DFT results

formula; space group; theory; result; experiment
hexagonal Ca3PbO; P63/mmc; HSE06; mean atomic volume 24 Å3/atom; Ca3PbO (Pm-3m): volume = 22.77 Å³/atom (diffraction)
triclinic Zn7Ge(SH)8Cl8(110) slab; P1; r2SCAN; E_surf 0.2 J m⁻²; -
orthorhombic HfTi2N3; Cmmm; r2SCAN; net spin moment 0.0 Bohr magnetons per atom; -
triclinic Sr5Ta6O20; P-1; r2SCAN+rVV10; compression modulus 136 GPa; -